First-principles data

When bismuth triselenide (C2/c) is calculated with revPBE+D3(BJ) (remark: doubtful: it includes the strain energy of another functional's geometry), the ΔE (vs. R-3m phase) is 87.01 meV per atom.
When Pt3PdGeSi3 (Pm) ((010) biaxial strain, ε = +3%) is calculated with PBE, the lattice parameter along the a axis is 5.870 Å, the b is 3.481 Å, the c lattice constant is 6.267 Å, the D_calc is 11.01 g/cc, the average nearest-neighbour interatomic distance is 2.468 Å and the shortest Ge–neighbor distance in the first coordination shell is 2.548 Å.
When a nanosheet of molybdic oxide (biaxially strained in plane by +1.5%) is calculated with GLLB-SC, the hole conductivity effective mass (directional harmonic mean) is 1.421 mₑ.
We ran PBE on Al4O5 (Cmcm) (remark: doubtful: it includes the strain energy of another functional's geometry) and found that its formation energy from the elements is -2.53 eV atom⁻¹.
We ran PBEsol on Sr2ZnN2 (I4/mmm) (ε_biax = +2% in the (100) plane, all other strains zero) (remark: doubtful) and found that its hole conductivity effective mass (directional harmonic mean) is 0.752 mₑ.
When LuNbSi2 (Pmc21) is calculated with revPBE, the average DOS within approximately ±0.2 eV of the Fermi level is 0.264 states/eV per atom.
When 24R-carborundum is calculated with PBEsol (remark: without LO-TO splitting), the highest optical phonon frequency at Γ is 940 1/cm. Measurements on SiC (3-layer polytype, F-43m) find a highest zone-centre phonon of 795 cm⁻¹ (Raman).
We ran LDA on Y4As2O3 (P-6m2) and found that its volume is 18.0 Å^3/atom.
When a sheet of Zr2N2ClBr is calculated with PET-MAD-S 1.6 (machine-learned potential), the min. optical phonon freq. at Γ (imag. as negative) is 93.40 1/cm.
When FeZnMn4O8 (F-43m) is calculated with PBE+U, the lattice parameter along the a axis is 8.608 Å.
When Co3NiSiGe (Pm) is calculated with revPBE, the magnetization M is 0.31 Bohr magnetons per atom.
We ran r²SCAN on ordered Hf0.5Zr0.25Ti0.25O2 (P-42m) ((001) biaxial strain, ε = -1.2%) and found that its mean in-plane stress σ_∥ (positive = tensile) is -5.925 GPa.
When cubic tungstic oxide ((110) biaxial strain, ε = -0.8%) is calculated with GW (G₀W₀@PBE), the calculated band-gap energy is 1.15 eV. When unstrained WO3 (P21/c) is measured, the band gap is 2.75 eV (crystalline).
We ran PBEsol on In6S7 (P21/m) and found that its formation energy from the elements is -0.56 eV atom⁻¹.
We ran PBE0@PBE on beta-tridymite silicon dioxide ((0001) biaxial strain, ε = -1.2%) and found that its calculated band-gap energy is 7.90 eV. In experiments on unstrained SiO2 (quartz, P3121), the band gap is 9.0 eV (approximate).
When Fe3NiB4 (Pmn21) ((100) biaxial strain, ε = +2.25%) is calculated with PBEsol, the lattice parameter along the a axis is 2.881 Å, the b is 10.85 Å, the c lattice constant is 4.038 Å, the D_calc is 7.089 g/cc, the average nearest-neighbour interatomic distance is 1.942 Å and the shortest B–neighbor distance in the first coordination shell is 1.774 Å.